Compound  Symmetry  System  Theory  Remark  Result  lab value
NbTaCN  R-3m  -  PET-OMat-S (machine-learned potential)  -  heat of formation -0.81 eV/atom  -
VCrPt14  Imm2  -  GGA-PBEsol  -  heat of formation -0.12 eV/atom  -
Al4GaInSb2As4  C2/m  -  vdW-DF-cx  doubtful: it includes the strain energy of another functional's geometry  heat of formation -0.11 eV/atom  -
Ag4Ca3Sr  P3m1  -  HISS  -  calculated bandgap 0.00 eV  -
Fe3Mn5  Cmmm  -  MACE-MPA-0 (machine-learned potential)  -  bulk modulus 156 GPa  -
F  R-3m  -  r2SCAN+D4  doubtful  m_h* (harmonic average over directions) 5.428 m0  -
Ti3Zr3C2N4  Pmm2  -1.2% uniaxial strain along [010]  r²SCAN  -  maximum first-shell N–neighbour separation r_max 2.308 Å; strain averaged over the two transverse directions 0.246 %  -
CuAuPb2S2F2  P-4m2  -  r²SCAN  -  calculated bandgap 1.21 eV  -
NbCo3Al2  P4/mmm  -  LDA  -  heat of formation -0.52 eV/atom  -
TiMo  Fd-3m  -  rev-vdW-DF2  -  cell volume per atom 15.8 Å3/atom  -
MoN  F-43m  -  GGA-PBEsol  -  electronic DOS in a window of about ±0.2 eV centered on the Fermi energy 1.029 states/eV per atom; average Fermi velocity 3.891 10⁵ m/s; ΔE relative to P63/mmc 410.4 meV/atom  -
Sn5Au6  C2/c  -  GGA-PBEsol  -  cell volume per atom 22.1 Å3/atom  -
Ni2Pt3CoSi3  Imm2  +1.5% uniaxial strain along [001]  HISS  -  electronic DOS in a window of about ±0.2 eV centered on the Fermi energy 0.366 states/eV per atom  -
K2CaSe2  P-3m1  -0.8% biaxial strain in the (10-10) plane  LDA  -  cell volume per atom 28.8 Å3/atom  -
MgZrPd2  P4/mmm  -  HSE  -  heat of formation -0.79 eV/atom  -
LiAgCu4Ga2S8  Amm2  -  PBEsol+DMFT  -  largest long-lived d-shell local moment in the paramagnetic state 0.039 Bohr magnetons; largest instantaneous d-shell magnetic moment 0.485 Bohr magnetons; quasiparticle mass renormalisation 1.026  -
Ga2ZnS2TeSe  P1  +0.8% uniaxial strain along [001]  HSE  -  unit-cell parameter a 5.568 Å; lattice parameter b 5.590 Å; lattice constant c 6.643 Å; crystallographic density D_x 4.606 g/cm^3; average nearest-neighbour interatomic distance 2.374 Å; minimum distance from Ga to its nearest neighbors 2.305 Å  -
iodide of Millon's base (Hg2NI)  -  -  PET-MAD-S 1.6 (machine-learned potential)  -  heat of formation 0.16 eV/atom  -
IrNiCu5  Cm  -  HSE  -  electronic DOS in a window of about ±0.2 eV centered on the Fermi energy 0.372 states/eV per atom  -
Pd2CoMo  P4/mmm  -  EAM (force field)  -  lowest Γ-point phonon frequency excluding acoustic modes (imaginary reported as negative) 116.0 1/cm  -
HfSc2As3  I4/mmm  -  r²SCAN  -  crystallographic density D_x 6.777 g/cm^3; average nearest-neighbour interatomic distance 2.708 Å; unit-cell parameter a 3.849 Å; lattice constant c 16.32 Å; mean bond length between the Hf site and its 6 nearest neighbours 2.713 Å  -
Cs4AuH3  Pmm2  -  TPSSh  -  calculated bandgap 2.55 eV  -
Tl4SrBaO4  P2/m  -  rVV10  -  heat of formation -1.58 eV/atom  -
Li2MgBr4  Cmmm  -0.8% uniaxial strain along [010]  HSE  -  cell volume per atom 23.7 Å3/atom  -
K5AuBi2  R-3m  -  GGA-PBEsol  -  electron effective mass m* 0.14 m0  -
Re3S2Se2Te2  P3m1  -  optB88-vdW  -  electronic DOS in a window of about ±0.2 eV centered on the Fermi energy 0.834 states/eV per atom  -
InB2N2P  P3m1  -  r²SCAN  -  electronic DOS in a window of about ±0.4 eV centered on the Fermi energy 0.040 states/eV per atom  -
CoBaNaH6  F-43m  -  PET-OMat-S (machine-learned potential)  -  lowest Γ-point phonon frequency excluding acoustic modes (imaginary reported as negative) 101.3 1/cm  -
ZnP2  R3m  on the lattice of HgP2  HSE  -  calculated E_g^dir 0.950 eV  unstrained ZnP2 (P41212): smallest direct gap 2.46 eV (optical spectra)
α-PbO2-type SnO2  Pbcn  -4.5% biaxial strain in the (100) plane, other dimensions held  optB88-vdW  -  electron effective mass m* 0.21 m0  unstrained SnO2 (P42/mnm): electron mass 0.3 m_e (density-of-states)
Ta5ZrB6  C2/m  -1% biaxial strain in the (001) plane  r²SCAN  -  cell volume per atom 12.3 Å3/atom  -
Cr2Fe  Cmcm  -  MEAM (force field)  -  lowest Γ-point phonon frequency excluding acoustic modes (imaginary reported as negative) 118.3 1/cm  -